{"formula": "Li1 P1 S4 Zn1", "sg": "I-4", "lab value": "volume 20.96 Å³/atom (diffraction)", "xc": "PET-OMat-S (machine-learned potential)", "volume [Å³ per atom]": 22.0}
{"formula": "L12 AlCu3", "sg": "Pm-3m", "xc": "r2SCAN", "theoretical band gap [eV]": 0.00}
{"formula": "ordered Ta0.5Nb0.5C", "sg": "P4/mmm", "xc": "LDA", "density of states within about 0.2 eV of the Fermi level [states/eV per atom]": 0.337, "mean Fermi velocity [10⁵ m/s]": 8.606}
{"formula": "NbGa3", "sg": "I4/mmm", "case": "-1.5% biaxial strain in the (001) plane", "lab value": "unstrained NbGa3 (I4/mmm): volume 15.69 Å³/atom (diffraction)", "xc": "PBEsol", "volume [Å³ per atom]": 15.1}
{"formula": "ordered In0.5Al0.5N", "sg": "R3m", "case": "+1.6% (0001) biaxial strain", "xc": "r2SCAN", "volume [Å³ per atom]": 13.2}
{"formula": "bcc Li", "case": "-2.25% biaxial (111) strain at constant perpendicular cell length", "lab value": "unstrained Li (Im-3m): plasma energy 6.4 eV (Drude fit to optical data)", "xc": "PBEsol", "density of states within about 0.2 eV of the Fermi level [states/eV per atom]": 0.477, "mean Fermi velocity [10⁵ m/s]": 8.316, "Drude plasma energy (mean over directions) [eV]": 6.818, "Drude plasma energy (in the basal plane) [eV]": 6.850, "Drude plasma energy (along c) [eV]": 6.755, "resistivity times mean free path, ρλ (mean over directions) [10⁻¹⁶ Ω m²]": 9.131}
{"formula": "delafossite AgInO2", "sg": "R-3m", "case": "at a pressure of 20 GPa", "lab value": "AgInO2 (3-layer polytype, R-3m) at ambient pressure: band gap 2.05 eV (powder, diffuse reflectance)", "xc": "LDA", "theoretical band gap [eV]": 0.46}
{"formula": "TaW2Nb", "sg": "Pmmm", "xc": "PBEsol", "transverse speed of sound in a polycrystal [km/s]": 2.251, "elastic Debye temperature [K]": 296.5}